First-principles data

[r²SCAN] Ba2GeAl (R3m): electron-phonon resistivity at 300 K = 53.0 micro-ohm cm
[GGA-PBEsol] ScZnGaAl (Pmmm): electron-phonon resistivity at 300 K = 8.7 micro-ohm cm
[GGA-PBEsol] Hf4ZrCu (P4/mmm): electron-phonon resistivity at 300 K = 57.3 micro-ohm cm
[r²SCAN] Hf2Ge (I4/mcm): electron-phonon resistivity at 300 K = 23.2 micro-ohm cm [experimental value: resistivity 40 μΩ cm (polycrystal, 293 K, four-probe)]
[r²SCAN] ordered Hf0.5Zr0.5B2 (Pmma), (2+2) SL: electron-phonon resistivity at 300 K = 5.1 micro-ohm cm
[r²SCAN] LaNi3Zn2 (Cmmm): electron-phonon resistivity at 300 K = 24.3 micro-ohm cm
[r²SCAN] ordered ZrW0.5Mo1.5 (R-3m): electron-phonon resistivity at 300 K = 12.6 micro-ohm cm
[GGA-PBEsol] Hf-W-In compound Hf2WIn (P4/mmm): electron-phonon resistivity at 300 K = 27.6 micro-ohm cm
[GGA-PBEsol] Ca-Ru-Zn compound Ca2RuZn3 (R-3m): electron-phonon resistivity at 300 K = 38.2 micro-ohm cm
[GGA-PBEsol] Y-Pd-Al compound YPd2Al (R-3m): electron-phonon resistivity at 300 K = 12.2 micro-ohm cm
[GGA-PBEsol] Mo-Ir-Pt compound Mo4Ir3Pt (Fmm2): electron-phonon resistivity at 300 K = 10.7 micro-ohm cm
[r²SCAN] Ta2Nb2CN3 (Amm2): electron-phonon resistivity at 300 K = 23.8 micro-ohm cm
[r²SCAN] TaNb2C2 (Immm), on the lattice of ZrNb2C2: electron-phonon resistivity at 300 K = 39.6 micro-ohm cm
[GGA-PBEsol] zirconium carbide (Zr2C) (P-31m) (remark: doubtful): electron-phonon resistivity at 300 K = 180.7 micro-ohm cm
[r²SCAN] ZrNb2C2 (R-3m), on the lattice of TaNb2C2: electron-phonon resistivity at 300 K = 16.1 micro-ohm cm
[GGA-PBEsol] titanium rhenium silicide (TiReSi) (P-62m): electron-phonon resistivity at 300 K = 52.4 micro-ohm cm